Calculated properties

compound & symmetry & system & theory & remark & V/N [Å3/atom] & expt. \\
\hline
Al3Pt2 & P63/mmc, No. 194 & - & DFT-LDA & - & 16.6 & - \\
Fe10Si & C2/m & spins ferromagnetic & r2SCAN meta-GGA & doubtful & 11.5 & - \\
PdIr3Mn & Imm2, No. 44 & - & DFT (PBEsol) & not the ground state & 13.6 & - \\
HgCN2 (mercury(II) cyanamide) & P21/c, No. 14 & -0.5% equibiaxial strain in (001) & rev-vdW-DF2 & - & 15.4 & unstrained HgCN2 (P21/c): volume = 15.25 Å³/atom (diffraction) \\
PbCaK2I6 & Fm-3m, No. 225 & - & r2SCAN meta-GGA & - & 48.7 & - \\
KB3S5 & P1, No. 1 & - & PET-OMat-S (machine-learned potential) & - & 21.9 & - \\
Ca2C & Fm-3m, No. 225 & - & r2SCAN meta-GGA & - & 20.6 & - \\
ordered Cd0.8Zn0.2Se0.6S0.2Te0.2 & C2, No. 5 & C2 chemical order, 40% hetero-pairs & DFT (PBEsol) & doubtful: it relaxed to a cell whose proportions differ from the given one's by over 8% & 27.3 & - \\
rock-salt indium(III) nitride & Fm-3m, No. 225 & - & WC & - & 12.8 & InN (P63mc): volume = 15.39 Å³/atom (diffraction) \\
ordered Mg0.4Hg0.6S0.8Se0.2 & Imm2, No. 44 & - & HSE06 hybrid DFT & - & 25.3 & - \\
BaSeBr & Immm & - & PET-OMAD-S (machine-learned potential) & - & 35.3 & - \\
WMo2O8 & P-3m1 & - & r2SCAN+rVV10 & - & 15.1 & - \\
GaCdSc & P-6m2, No. 187 & - & DFT (PBEsol) & - & 19.0 & - \\
ordered Ga0.75Al0.25As0.75Sb0.25 & R3m, No. 160 & +1.2% equibiaxial strain in (0001) & HSE06 hybrid DFT & - & 24.8 & - \\
ordered In0.375Al0.625P0.125As0.875 & Pm, No. 6 & - & r2SCAN meta-GGA & - & 24.5 & - \\
CoCsS2 & Immm, No. 71 & -0.75% equibiaxial strain in (100) & PET-OMat-S (machine-learned potential) & doubtful: it relaxed to a cell whose proportions differ from the given one's by over 8% & 28.4 & - \\
CuSiS2Se & C2/m & +3.6% biaxial strain in the (001) plane & rev-vdW-DF2 & - & 21.4 & - \\
ordered In0.5Al0.5Te & R3m, No. 160 & - & r2SCAN meta-GGA & - & 28.7 & - \\
PtNb & P2/m, No. 10 & - & r2SCAN meta-GGA & - & 16.2 & - \\
NbTiS2Se2 & R3m & at 3 GPa & r2SCAN+rVV10 & - & 19.6 & - \\
TaAl3 (tantalum trialuminide) & Fm-3m, No. 225 & - & HSE06 hybrid DFT & - & 16.3 & TaAl3 (I4/mmm): volume = 15.75 Å³/atom (293 K, diffraction) \\
AlZnY & P63/mmc, No. 194 & - & DFT (PBEsol) & - & 20.0 & - \\
Zn6Pd2Pt & C2/m, No. 12 & -2.25% equibiaxial strain in (001) & HISS & - & 14.0 & - \\
GaSc2Sb & Cmcm, No. 63 & -2.4% uniaxial deformation along [001] & CHGNet 0.3.0 (machine-learned potential) & - & 22.9 & - \\
PdHF6 & C2/m & -1.5% biaxial strain in the (001) plane & optB88-vdW & - & 11.3 & - \\
AlInZnTe4 & I-4, No. 82 & - & DFT (PBEsol) & - & 31.4 & - \\
YCl3 (yttrium(III) chloride) & Pmmn, No. 59 & - & HSE06+D3 & - & 29.0 & YCl3 (C2/m): volume = 31.05 Å³/atom (diffraction) \\
ReNb2S3Se3 & Cm, No. 8 & - & rVV10 & - & 20.7 & - \\
In2NiIr2Nb3Mg & Amm2, No. 38 & - & r2SCAN+rVV10 & - & 16.5 & - \\
Hg7Se5Te2 & R3m, No. 160 & -0.75% equibiaxial strain in (0001) & DFT (PBEsol) & - & 30.3 & - \\
trirutile-type magnesium tantalate & - & +1.5% uniaxial deformation along [110] & PET-OMat-S (machine-learned potential) & - & 11.9 & unstrained MgTa2O6 (P42/mnm): volume = 11.38 Å³/atom (diffraction) \\
RuGeO4 & Cmmm & - & r2SCAN meta-GGA & - & 10.0 & - \\